Formula & Symmetry & System & Functional & Remark & Result & experimental value \\
\hline
ordered ZrS$_{0.4}$Se$_{0.8}$Te$_{0.8}$ & P3m1, #156 & - & HSE06+D3(BJ) & - & D(E) averaged from about 0.4 eV below to about 0.4 eV above E$_F$ 0.150 states/eV per atom & - \\
CaAlBr$_6$ & Fm$\bar{3}$m, #225 & - & r2SCAN & - & mean atomic volume 38.0 Å3/atom & - \\
CrIr$_2$Zn & P4/mmm, #123 & - & SOGGA & - & elastic-constant Debye temperature T$_D$ 419.6 K & - \\
ordered TaSe$_{0.25}$S$_{2.75}$ & Pm, #6 & (010) plane strained biaxially by +1% & HSE06+D3(BJ) & - & theoretical energy gap 0.37 eV & - \\
YAu$_3$B$_2$ & P6/mmm, #191 & - & PBEsol & - & bulk modulus B$_0$ 166 GPa & - \\
rhombohedral Bi & - & +1.5% [1$\bar{1}$00]/[11$\bar{2}$0] shear strain & HSE06 & - & theoretical energy gap 0.00 eV & unstrained Bi (R-3m): smallest direct gap 0.01 eV (0 K, L-point gap of a semimetal, indirect band overlap) \\
MnRh5Cu2 & I4/mmm & +1.6% biaxial strain in the (100) plane & HSE06 & - & mean atomic volume 13.6 Å3/atom & - \\
Hf$_2$FeSi & Amm2, #38 & - & r2SCAN & - & D(E) averaged from about 0.2 eV below to about 0.2 eV above E$_F$ 0.559 states/eV per atom; average electron speed at the Fermi level 2.792 10⁵ m/s & - \\
In4AlP4As & I-4m2 & - & r2SCAN & - & average electron effective mass 0.10 m₀ & - \\
Zr$_2$Ni$_4$GaSb & P$\bar{3}$m1, #164 & +2% strain applied along the [1$\bar{1}$00] axis & HSE06 & - & theoretical energy gap 0.00 eV & - \\
ordered Mg$_{0.5}$Zn$_{0.5}$S & P1, #1 & ordered, space group P1 & HSE06 & - & energy relative to the ordered Cm structure 1.756 meV atom⁻¹ & - \\
CoNiAg$_{14}$ & Cmmm, #65 & - & PBEsol & - & magnetic moment 0.09 μB/atom & - \\
Pt$_2$Al & P6$_3$/mmc, #194 & - & optB88-vdW & - & D(E) averaged from about 0.2 eV below to about 0.2 eV above E$_F$ 0.301 states/eV per atom & - \\
Cr4AgHgSe8 & F-43m & spins parallel & LDA & - & magnetic moment 0.79 μB/atom & - \\
InGa$_4$Al$_2$N$_7$ & R3m, #160 & - & MS1 & - & theoretical energy gap 1.16 eV & - \\
ordered Hf$_{0.5}$Zr$_{0.25}$Ti$_{0.25}$O$_2$ & C2/m, #12 & - & GW (G0W0 from HSE06) & - & theoretical lowest direct bandgap 4.641 eV & - \\
Ga$_3$B$_2$Sb$_5$ & I$\bar{4}$m2, #119 & at the lattice parameters of Al$_3$B$_2$Sb$_5$ & MVS & - & theoretical energy gap 0.43 eV & - \\
In$_2$Ge$_2$O$_7$ & C2/m, #12 & 9 GPa & MACE-MPA-0+D3(BJ) (machine-learned potential) & - & mean atomic volume 12.4 Å3/atom & In2Ge2O7 (C2/m) at ambient pressure: volume 12.73 Å³/atom (300 K, diffraction) \\
Sr2Zn3Al5 & P-4m2 & - & r2SCAN & - & mean atomic volume 21.0 Å3/atom & - \\
TaIr & P4/nmm & - & PBEsol & - & formation energy -0.36 eV per atom & - \\
Co$_3$Ir$_3$Al$_5$Ge & Cmm2, #35 & - & MACE-MPA-0 (machine-learned potential) & without LO-TO splitting & highest phonon wavenumber at q = 0 (without LO–TO splitting) 380 cm^-1 & - \\
Ti4MoGeSi2 & Imm2 & -2.4% biaxial strain in the (001) plane & r2SCAN & - & maximum distance from Si to its first-shell neighbors 2.889 Å; out-of-plane strain normal to (001) 2.639 % & - \\
SbSeO & I4/mmm, #139 & - & HSE06 & doubtful: it includes the strain energy of another functional's geometry & formation energy -0.57 eV per atom & - \\
Ru$_2$AgNiAl$_4$ & P4mm, #99 & - & PBEsol & - & bulk modulus B$_0$ 164 GPa & - \\